[r²SCAN] Zr5NbSi4 (space group P4/m, #83): reflectance at 589 nm = 49.83 %, refractive index at 589 nm = 3.225, extinction coefficient at 589 nm = 2.804, refractive index at 193 nm = 2.204, extinction coefficient at 193 nm = 2.414
[r²SCAN] Ru2RhAgAl6 (space group Amm2, #38): energy of formation = -0.62 eV/atom
[GGA-PBEsol] V4Fe4Co (space group I4/mmm, #139) (remark: doubtful: it relaxed to a cell whose proportions differ from the given one's by over 8%): energy of formation = -0.11 eV/atom
[OFR2] Y4SbTe3 (space group Cmmm, #65): computed band gap = 0.00 eV
[MACE-MPA-0 (machine-learned potential)] 4H-Ge (space group P63/mmc), +1.5% shear strain between [0001] and [11-20]: energy relative to the unstrained cell = 0.657 meV/atom, shear stress = 0.596 GPa
[GFN1-xTB (tight binding)] ramsdellite-type titanium dioxide, under biaxial strain of +1% in the (100) plane: volume = 10.0 Å³/atom; vs observed: unstrained TiO2 (Pnma): volume 11.43 Å³/atom (diffraction)
[DFT-LDA] Fe3Al (triiron aluminide) (space group Fm-3m, #225), -3.6% axial strain along [111] at fixed cross-section: net moment = 0.76 μB/atom; vs observed: unstrained Fe3Al (Fm-3m): saturation moment per atom 1.3 μB
[rigid-ion Morse (force field)] Mg2Zn3O5 (space group Imm2, #44), under biaxial strain of -1.5% in the (001) plane: energy relative to the unstrained cell = 1.315 meV/atom, mean in-plane stress, positive in tension = -1.227 GPa
[GGA-PBEsol] In3GaNPAs2 (space group Cm, #8): energy of formation = -0.12 eV/atom
[HSE] Cu4In2Al2S6TeSe (space group P1, #1), 2 GPa: volume = 20.8 Å³/atom
[vdW-DF-cx] BaLa2Ir (space group R-3m, #166): volume = 36.4 Å³/atom
[PET-OMAD-S (machine-learned potential)] BiAsTe3 (space group R3m, #160) (remark: doubtful: it includes the strain energy of another functional's geometry): energy of formation = -0.10 eV/atom
[MACE-MPA-0 (machine-learned potential)] Ta2Mo5 (space group C2/m): bulk modulus = 313 GPa
[HSE] VGa2O4 (space group Imma): largest spin moment on one atom = 2.637 μB
[SOGGA] Nb3Zr3VBi2 (space group P-62m, #189): density of states within about 0.2 eV of the Fermi level = 1.051 states/eV per atom
[MS-PBEl] C10H6Cl2AuI4N2 (space group P-1, #2) (remark: doubtful: the average over energy may be far from the value at the Fermi level itself, and can even change the other way): density of states within about 0.4 eV of the Fermi level = 0.112 states/eV per atom
[rev-vdW-DF2] H2GaCl5 (space group P1, #1): energy of formation = -0.88 eV/atom
[rev-vdW-DF2] ZrTi3Se12 (space group Cm, #8), +1% uniaxial deformation along [100]: volume = 22.0 Å³/atom
[PET-MAD-S 1.6+D3(BJ) (machine-learned potential)] Zn2Al2S2Se3 (space group P-3m1, #164): bulk modulus = 45 GPa
[rMS-RPBEl] GeSiC3 (space group R3m, #160) (remark: doubtful: it includes the strain energy of another functional's geometry): energy of formation = 0.62 eV/atom
[PET-OMat-S (machine-learned potential)] YNi2Cd (space group P63/mmc, #194) (remark: without LO-TO splitting): top optical phonon = 191 cm-1
[DFT-LDA] TiV5Mo2 (space group I4/mmm): computed band gap = 0.00 eV
[GAM] MgPd2O3 (space group C2/m, #12): density of states within about 0.4 eV of the Fermi level = 0.370 states/eV per atom
[rMS-RPBEl] RhSnTe (space group P21/c, #14) (remark: doubtful: the gap is so narrow that the bands may be inverted): mean electron mass = 0.35 m_e
[SOGGA11-X] CuCdAlSe3 (space group Cm, #8): computed band gap = 3.28 eV
[DFT-LDA] Ge3As2Sb (space group C2/m, #12) (remark: doubtful: the gap is so narrow that the bands may be crossed or inverted): computed band gap = 0.05 eV
[HSE] Cu9Se8 (space group Fm-3m): density of states within about 0.4 eV of the Fermi level = 0.620 states/eV per atom
[HSE06+D3(BJ)] Cu2ZrTe3 (space group P21/m, #11): computed band gap = 0.25 eV
[r²SCAN] B2 VRu (space group Pm-3m), +1.2% uniaxial strain along [111]: lattice constant a = 2.991 Å, density = 9.439 g/cm³, mean distance to the nearest neighbour = 2.581 Å, shortest distance from Ru to its first shell of neighbours = 2.581 Å, longest distance from Ru to its first shell of neighbours = 2.617 Å, mean transverse strain = -0.388 %; vs observed: unstrained VRu (Pm-3m): a = 3.003 Å (polycrystal, X-ray diffraction)
[GGA-PBEsol] VSi (space group P213): density of states within about 0.2 eV of the Fermi level = 0.494 states/eV per atom, shear modulus (Hill average) = 91.41 GPa, Young's modulus (Hill average) = 236.7 GPa, elastic constant C11 = 330.2 GPa, elastic constant C12 = 123.0 GPa, elastic constant C44 = 84.08 GPa
[revTPSS] Au2Te2Se (space group C2/m, #12) (remark: doubtful: it includes the strain energy of another functional's geometry): energy of formation = 0.07 eV/atom
[GGA-PBEsol] CoSi2 (cobalt disilicide) (space group Pnnm, #58): volume = 13.1 Å³/atom; vs observed: CoSi2 (Fm-3m): volume 12.87 Å³/atom (diffraction)